DFT results

Crystal; Space group; Case; Method; Remark; Result; expt.
chalcopyrite ZnSiAs2; I-42d; -3.6% biaxial strain in the (110) plane, other dimensions held; GW (G0W0@HSE06); -; computed lowest direct band-gap energy E_dir 1.504 eV; unstrained ZnSiAs2 (chalcopyrite, I-42d): smallest direct gap = 2.13 eV (298 K)
CdInAlSe4; #82; -; DFT (PBEsol); -; hole effective mass (harmonic mean over directions) 0.297 mₑ; -
Au2HgSnS2Te2; #42; -; DFT (PBEsol); -; N(E) within ~0.2 eV of EF 0.172 states/eV per atom; -
Al5GaNP3As2; #6; -; r2SCAN meta-GGA; -; computed lowest direct band-gap energy E_dir 0.546 eV; -
VTaMnGe; #216; -; DFT-LDA; -; E_form 0.05 eV/atom; -
CuPbOS; #129; -; TM; doubtful: the average over energy may be far from the value at the Fermi level itself, and can even change the other way; N(E) within ~0.2 eV of EF 0.496 states/eV per atom; -
Sc5AgS8; #216; +1% (111) biaxial strain; SevenNet-l3i5 (machine-learned potential); -; "total energy per atom referenced to zero strain 1.423 meV atom⁻¹; direction-averaged in-plane stress σip (positive for tension) 1.017 GPa"; -
Mg2Cd2S3Te; #160; -; MACE-MPA-0+D3(BJ) (machine-learned potential); -; lowest optical-branch frequency at the BZ center (negative for an imaginary mode) 26.55 cm⁻¹; -
Ta3Ti2W3; #71; uniaxially strained by +0.8% along [001]; vdW-DF-cx; -; N(E) within ~0.2 eV of EF 1.074 states/eV per atom; -
FeSi2C6P6; #162; -; HSE06 hybrid DFT; -; computed lowest direct band-gap energy E_dir 0.917 eV; -
Fe4Al3; I4/mmm; -; DFT (PBEsol); -; E_form -0.23 eV/atom; -
Ti2ZrTaW4Si4; #38; lattice fixed to that of Hf2ZrTaW4Si4; PET-MAD-S 1.6 (machine-learned potential); -; "arithmetic mean of the Voigt and Reuss shear moduli 98.56 GPa; Hill-averaged Young's modulus 249.2 GPa; Poisson's ratio νH in the Hill approximation 0.264; longitudinal wave speed cL in a polycrystal 5.360 km s⁻¹; polycrystalline transverse sound velocity 3.035 km s⁻¹; Debye temperature from elastic constants 401.1 K"; -
tetragonal perovskite SrSnO3; -; -3% (001) biaxial strain; DFT (PBEsol); -; volume 12.8 Å³ per atom; unstrained SrSnO3 (Pnma): volume = 13.07 Å³/atom (diffraction)
NbWZr2S8; #156; P = 1 GPa; r²SCAN+D3(BJ); -; "lattice parameter a 3.388 Å; length of lattice vector c 24.19 Å; crystal density 4.942 g/cc; average nearest-neighbor distance ⟨dNN⟩ 2.500 Å; distance from sulfur to the closest atom in its first coordination shell 2.457 Å; maximum first-shell S–neighbour separation r_max 2.536 Å"; -
SnSe2; #166; -; r²SCAN+D3(BJ); -; "arithmetic mean of the Voigt and Reuss shear moduli 18.44 GPa; Hill-averaged Young's modulus 46.14 GPa; C11 111.1 GPa; C12 27.27 GPa; C13 10.85 GPa; C33 26.62 GPa"; -
CaSb2VO6; #146; -; PBE+U; -; volume 15.3 Å³ per atom; -
TiSnPtS6; #156; -; rev-vdW-DF2; -; computed E_gap 0.18 eV; -
Mn4AuAl5; #123; -; r2SCAN meta-GGA; doubtful; E_form -0.31 eV/atom; -
W3RuS4; P-1; -; DFT (PBEsol); -; E_form -0.40 eV/atom; -
Mo2RhS2Se4; P3m1; -; rVV10; -; E_form -0.43 eV/atom; -
36H-SiC; #156; +0.5% (0001) biaxial strain; HSE06 hybrid DFT; -; computed E_gap 2.71 eV; unstrained SiC (4H, P63mc): band gap = 3.23 eV (indirect)
Mn4Ir3PtSn4; #215; parallel (FM) spin order; r2SCAN meta-GGA; -; net spin moment 1.31 μB per atom; -
ordered Sn0.75Ge0.25O2; #71; -1.6% (001) biaxial strain; GLLB-SC; -; computed lowest direct band-gap energy E_dir 3.577 eV; -
Ti5Mo2; #139; -; r2SCAN meta-GGA; -; volume 16.7 Å³ per atom; -
Li4UO5; #87; +0.75% (001) biaxial strain; rev-vdW-DF2; -; computed lowest direct band-gap energy E_dir 2.131 eV; -
C2Cl4N3P; #63; P = 1 GPa; MS0; doubtful; electron effective mass 3.80 mₑ; -
γ''-NbNi3; -; -; HSE06 hybrid DFT; -; "N(E) within ~0.2 eV of EF 0.271 states/eV per atom; mean carrier speed at the Fermi energy 6.234 10⁵ m/s"; -
Ag2SbGaTe4; #40; -; DFT (PBEsol); -; relative energy vs. Fmm2 ordering 20.13 meV atom⁻¹; -
Rh2Cu3Pt3; #21; lattice fixed to that of Rh2Ir3Pt3; r2SCAN meta-GGA; -; N(E) within ~0.2 eV of EF 1.229 states/eV per atom; -
Cs3Cl2Br; #187; uniaxially strained by -0.8% along [0001]; DFT-LDA; doubtful; hole effective mass (harmonic mean over directions) 3.615 mₑ; -
Be8HfNb3; #69; -; r2SCAN meta-GGA; -; "crystal density 6.133 g/cc; average nearest-neighbor distance ⟨dNN⟩ 2.269 Å; lattice parameter a 6.123 Å; cell length b 7.359 Å; length of lattice vector c 12.72 Å; average distance from the Nb site to its 12 nearest neighbors 2.610 Å"; -
Mn2NiZnC; #123; ++− spin pattern; r2SCAN meta-GGA; doubtful; energy difference ΔE with respect to the FM-initialised solution -33.43 meV per Mn atom; -